Computed values

According to HSE03, strontium substituting for titanium in S3 Ti1 (space group P2₁/m, #11) (1 in every 8 substituted) has a theoretical widest gap near the Fermi level of 0.714 eV and a theoretical gap between filled and empty levels of 0.714 eV. As measured, undoped S3 Ti1 (P21/m) has a band gap of 1.3 eV.

According to DFT-HSE06, bismuth substituting for silicon in Ge1 Mg2 N4 Si1 (space group Pmn2₁, #31) (1 in every 4 substituted) (remark: doubtful) has a theoretical widest gap near the Fermi level of 1.221 eV.

At the M05-2X level, a neutral selenium-site vacancy (site 2 of 5) in Ga1 In7 S3 Se5 (space group P3m1, #156) (48-atom supercell) shows a theoretical widest gap near the Fermi level of 3.315 eV and a theoretical gap between filled and empty levels of 3.315 eV.

At the HISS level, Ag2 H1 O4 P1 (space group P3₁12, #151) shows a theoretical widest gap near the Fermi level of 3.762 eV and a theoretical gap between filled and empty levels of 3.762 eV.

At the GW (G0W0@HSE06) level, a neutral hydrogen-site vacancy (site 2 of 3) in H6 K1 Mg2 Rb1 (space group P4/mmm, #123) (40-atom supercell) shows a theoretical widest gap near the Fermi level of 2.363 eV and a theoretical gap between filled and empty levels of 2.185 eV.

At the DFT-HSE06 level, lead substituting for thallium in F6 Fr2 Rh1 Tl1 (space group Fm3̄m, #225) (1 in every 4 substituted) shows a theoretical widest gap near the Fermi level of 2.498 eV, a theoretical gap between filled and empty levels of 0.000 eV, a net spin moment of the cell of 1 μB and a largest spin moment on one atom of 0.253 μB.

According to DFT-HSE06, a neutral aluminum-site vacancy (site 4 of 4) in Al5 Ga1 N8 Sc2 (space group Cm, #8) (64-atom supercell) has a theoretical widest gap near the Fermi level of 2.306 eV, a theoretical gap between filled and empty levels of 1.548 eV, a net spin moment of the cell of 3 μB and a largest spin moment on one atom of 0.654 μB.

According to MS-B86bl, Li2 Nb1 O6 Ta1 (space group P4mm, #99) has a theoretical widest gap near the Fermi level of 2.288 eV and a theoretical gap between filled and empty levels of 2.288 eV.

According to DD-r2SCANH, a neutral oxygen-site vacancy in cubic double perovskite Ba₂LuBiO₆ (30-atom supercell) has a theoretical widest gap near the Fermi level of 3.212 eV and a theoretical gap between filled and empty levels of 3.212 eV.

According to HSE06+D3(BJ), iodine substituting for selenium in Ge2 S3 Se1 (space group Cm, #8) (1 in every 6 substituted) has a theoretical widest gap near the Fermi level of 1.673 eV, a theoretical gap between filled and empty levels of 0.585 eV, a net spin moment of the cell of 1 μB and a largest spin moment on one atom of 0.128 μB.

According to DFT-HSE06, NaMoTl2F6 (space group Fm-3m) has a theoretical widest gap near the Fermi level of 2.800 eV, a theoretical gap between filled and empty levels of 2.800 eV and a largest spin moment on one atom of 1.972 μB.

At the DFT (LDA) level, O8 Si1 Zr3 (space group I4̄2m, #121) shows a theoretical widest gap near the Fermi level of 3.962 eV and a theoretical gap between filled and empty levels of 3.962 eV.

According to B1WC, a neutral sodium-site vacancy (site 3 of 3) in Cl6 Lu1 Na3 (space group R3, #146) (30-atom supercell) has a theoretical widest gap near the Fermi level of 6.308 eV, a theoretical gap between filled and empty levels of 0.000 eV, a net spin moment of the cell of 1 μB and a largest spin moment on one atom of 0.126 μB.

At the DFT-r2SCAN level, La1 Ni2 O4 (space group I4₁/a, #88) shows a theoretical widest gap near the Fermi level of 0.282 eV and a theoretical gap between filled and empty levels of 0.000 eV.

According to DFT-HSE06, a neutral sulfur-site vacancy (site 2 of 3) in Ba2 Bi2 S5 (space group C2/m, #12) (36-atom supercell) has a theoretical widest gap near the Fermi level of 1.074 eV and a theoretical gap between filled and empty levels of 1.074 eV.

According to DFT-HSE06, Ge1 O8 Si2 Zn2 (space group C2/m, #12) has a theoretical widest gap near the Fermi level of 4.772 eV and a theoretical gap between filled and empty levels of 4.772 eV.

According to HISS, neutral antisite arsenic on the antimony sublattice in a sheet of As1 O3 Sb1 (30-atom supercell) has a theoretical widest gap near the Fermi level of 5.819 eV and a theoretical gap between filled and empty levels of 5.819 eV.

At the DFT-HSE06 level, Pt substituting for V in Ba3V2O8 (space group R-3m) (1 in 4) shows a theoretical widest gap near the Fermi level of 2.131 eV, a theoretical gap between filled and empty levels of 2.131 eV, a net spin moment of the cell of 1 μB and a largest spin moment on one atom of 0.348 μB. Measurements on undoped Ba3V2O8 (R-3m) find a band gap of 3.57 eV (powder, UV-vis diffuse reflectance).

At the HSE06+D3(BJ) level, tellurium substituting for phosphorus (site 2 of 2) in Hg1 P2 (space group Cm, #8) (1 in every 24 substituted) shows a theoretical widest gap near the Fermi level of 0.326 eV and a theoretical gap between filled and empty levels of 0.000 eV.

According to HISS, Ba2 Mn1 O6 U1 (space group Fm3̄m, #225) (remark: doubtful) has a theoretical widest gap near the Fermi level of 2.649 eV.

At the GW (G0W0@r2SCAN) level, antimony substituting for arsenic in Al1 As2 Ga2 P1 (space group Cm, #8) (1 in every 10 substituted) shows a theoretical widest gap near the Fermi level of 1.802 eV and a theoretical gap between filled and empty levels of 1.802 eV.

According to DFT-HSE06, nitrogen substituting for oxygen (site 5 of 5) in Bi2 Cs2 O5 (space group P1, #1) (x_N = 20%) (remark: doubtful: the result may have an error that comes from the set-up or the analysis) has a theoretical widest gap near the Fermi level of 0.947 eV.

At the DFT-HSE06 level, lithium substituting for lead (site 3 of 4) in Pb8 Se5 Te3 (space group P2/m, #10) (1 in every 16 substituted) shows a theoretical widest gap near the Fermi level of 0.525 eV and a theoretical gap between filled and empty levels of 0.000 eV.

At the HSE12 level, NbS₃-I shows a theoretical widest gap near the Fermi level of 1.384 eV and a theoretical gap between filled and empty levels of 1.384 eV. As measured, it has a band gap of 1.0 eV (photoconduction edge).

At the HSE06+D3(BJ) level, S6 Sn1 Ti1 Zr1 (space group P3m1, #156) shows a theoretical widest gap near the Fermi level of 1.046 eV and a theoretical gap between filled and empty levels of 1.046 eV.

According to HISS, phosphorus substituting for oxygen (next to 2 Ba and 2 La) in Ba1 La2 O4 (space group Cmcm, #63) (x_P = 6.25%) (remark: doubtful) has a theoretical widest gap near the Fermi level of 1.695 eV.

According to DFT-PBEsol, a neutral selenium-site vacancy (site 7 of 7) in Cd4 S1 Se7 Zn4 (space group P3m1, #156) (48-atom supercell) has a theoretical widest gap near the Fermi level of 0.805 eV and a theoretical gap between filled and empty levels of 0.805 eV.

At the DFT-HSE06 level, tellurium substituting for phosphorus (site 3 of 8) in Ga7 In1 P8 (space group R3m, #160) (1 in every 24 substituted) shows a theoretical widest gap near the Fermi level of 2.021 eV and a theoretical gap between filled and empty levels of 0.000 eV.

According to DFT-PBEsol, neutral antisite magnesium on the zinc sublattice (site 1 of 2) in Cd1 Mg1 O6 Zn4 (space group P3, #143) (36-atom supercell) has a theoretical widest gap near the Fermi level of 0.982 eV and a theoretical gap between filled and empty levels of 0.982 eV.

According to DFT-HSE06, Pd substituting for Si in β-Sr2SiO4 (space group P21/c) (1 in 4) has a theoretical widest gap near the Fermi level of 2.325 eV and a theoretical gap between filled and empty levels of 2.325 eV.

At the DFT-r2SCAN level, selenium substituting for silver (site 2 of 2) in Ag3 As1 S4 (space group Pmn2₁, #31) (1 in every 12 substituted) shows a theoretical widest gap near the Fermi level of 0.497 eV and a theoretical gap between filled and empty levels of 0.497 eV.

At the DFT (LDA) level, β-GaSe shows a theoretical widest gap near the Fermi level of 0.741 eV and a theoretical gap between filled and empty levels of 0.741 eV. When GaSe (P63/mmc) is measured, the band gap is 2.04 eV (hexagonal).